DFT results

Bi₃In₅O₁₂ (Ia3̄d) by HSE06 => theoretical smallest direct band-gap energy E_g,dir 3.75 eV
Mg3Zn2Te5 (I-4m2) by HSE06 => theoretical smallest direct band-gap energy E_g,dir 2.73 eV
double perovskite Ca₂ScNbO₆ by HSE06 => theoretical smallest direct band-gap energy E_g,dir 4.91 eV, theoretical E_gap with SO coupling 4.89 eV
Ca3Al2O6 (I4/mmm) by HSE06 => theoretical smallest direct band-gap energy E_g,dir 4.41 eV, density 3.55 g/cm^3, decomposition energy ΔE_d (compound minus competing phases) 54 meV atom⁻¹; vs experiment: Ca3Al2O6 (cubic, Pa-3): density 3.02 g/cm³
TmCuSe₂ (P3m1) by HSE06 (remark: 4f levels left out) => theoretical smallest direct band-gap energy E_g,dir 2.51 eV, theoretical E_gap with SO coupling 1.92 eV
Na₂PtSe₂ (Cmc2₁) by HSE06 => theoretical smallest direct band-gap energy E_g,dir 2.37 eV, theoretical E_gap with SO coupling 1.80 eV
SbAsSe₃ (Pnma) by HSE06 => theoretical smallest direct band-gap energy E_g,dir 0.98 eV
CsBiMgSe₃ (Cmcm) by HSE06 => theoretical smallest direct band-gap energy E_g,dir 1.67 eV, theoretical E_gap with SO coupling 1.05 eV
CuZn3InS5 (C2221) by HSE06 => theoretical smallest direct band-gap energy E_g,dir 2.18 eV, theoretical E_gap with SO coupling 2.17 eV, density 4.31 g/cm^3, decomposition energy ΔE_d (compound minus competing phases) 3 meV atom⁻¹
Ag₃BiO₃ (I4₁) by HSE06 => theoretical smallest direct band-gap energy E_g,dir 2.66 eV, theoretical E_gap with SO coupling 2.54 eV
KNaSe (Pnma) by HSE06 => theoretical smallest direct band-gap energy E_g,dir 3.13 eV, theoretical E_gap with SO coupling 3.02 eV
BaSr₂(AsO₄)₂ (R3̄m) by HSE06 => theoretical smallest direct band-gap energy E_g,dir 6.14 eV
BaCa2Sn2O7 (Cmc21) by HSE06 => theoretical smallest direct band-gap energy E_g,dir 3.82 eV
GeSb₂S₄ (R3m) by HSE06 => theoretical smallest direct band-gap energy E_g,dir 0.24 eV, theoretical E_gap with SO coupling 0.13 eV
NaPrTiO₄ (P4/nmm) by HSE06 (remark: 4f levels left out) => theoretical smallest direct band-gap energy E_g,dir 4.37 eV, theoretical E_gap with SO coupling 4.28 eV
Li₂SrGeTe₄ (I4̄2m) by HSE06+D3 => theoretical smallest direct band-gap energy E_g,dir 0.59 eV, theoretical E_gap with SO coupling 0.61 eV, density 5.04 g/cm^3, decomposition energy ΔE_d (compound minus competing phases) 13 meV atom⁻¹
Ca₂TmInSe₅ (Cmc2₁) by HSE06 (remark: 4f levels left out) => theoretical smallest direct band-gap energy E_g,dir 2.25 eV
Mo4O11 (Pc) by r2SCAN+U => theoretical smallest direct band-gap energy E_g,dir 0.72 eV
LiLaO₂ (P2₁/c) by HSE06 => theoretical smallest direct band-gap energy E_g,dir 5.47 eV, theoretical E_gap with SO coupling 5.18 eV
InVO4 (Cmcm) by PBE0 => theoretical smallest direct band-gap energy E_g,dir 5.60 eV, density 4.67 g/cm^3, decomposition energy ΔE_d (compound minus competing phases) -28 meV atom⁻¹; vs experiment: InVO4 (phase not stated): density 4.61 g/cm³ (crystalline phase)
BiCuPtS₃ (P2₁2₁2₁) by HSE06 => theoretical smallest direct band-gap energy E_g,dir 1.33 eV, theoretical E_gap with SO coupling 0.95 eV
Rb2Na(SO3)(OH)3 (R3), no spin by r²SCAN => theoretical smallest direct band-gap energy E_g,dir 1.80 eV
K2GeF6 (P63mc) by r²SCAN => theoretical smallest direct band-gap energy E_g,dir 7.33 eV
brownmillerite-type Sr₂In₂O₅ by HSE06 => theoretical smallest direct band-gap energy E_g,dir 2.32 eV
Bi2S3 (R-3m) by HSE06+D3 => theoretical smallest direct band-gap energy E_g,dir 1.11 eV, density 6.90 g/cm^3; vs experiment: Bi2S3 (Pnma): smallest direct gap 1.7 eV (electrodeposited film); Bi2S3 (bismuthinite, stibnite type, Pnma): density 6.8081 g/cm³ (299 K, X-ray diffraction)
β′-molybdenum trioxide by HSE06 => theoretical smallest direct band-gap energy E_g,dir 2.83 eV; vs experiment: MoO3 (orthorhombic alpha-MoO3, Pnma): smallest direct gap 3.2 eV (nanostructure, diffuse reflectance spectroscopy)
CaCoTi(PO4)3 (R3c) by r2SCAN+U => theoretical smallest direct band-gap energy E_g,dir 1.57 eV
Ag₂HgSnS₄ (I4̄2m) by HSE06+D3 => theoretical smallest direct band-gap energy E_g,dir 1.05 eV, theoretical E_gap with SO coupling 1.02 eV, density 5.79 g/cm^3, decomposition energy ΔE_d (compound minus competing phases) -6 meV atom⁻¹; vs experiment: Ag2HgSnS4 (orthorhombic): band gap 1.45 eV (77 K), density 5.774 g/cm³ (calculated from lattice parameters, X-ray); Ag2HgSnS4 (wurtzite-stannite, Pmn21): band gap 1.32 eV
ZnMoN₂ (P6₃mc) by HSE06 => theoretical smallest direct band-gap energy E_g,dir 2.04 eV
Zn₄SeS₃ (R3m) by HSE06 => theoretical smallest direct band-gap energy E_g,dir 2.78 eV, theoretical E_gap with SO coupling 2.65 eV
Sn2Te3 (Pnma) by HSE06 => theoretical smallest direct band-gap energy E_g,dir 0.34 eV, theoretical E_gap with SO coupling 0.00 eV
Ba₂TeO₅ (C2/c) by r2SCANh => theoretical smallest direct band-gap energy E_g,dir 4.28 eV, theoretical E_gap with SO coupling 4.29 eV, density 6.32 g/cm^3, decomposition energy ΔE_d (compound minus competing phases) 39 meV atom⁻¹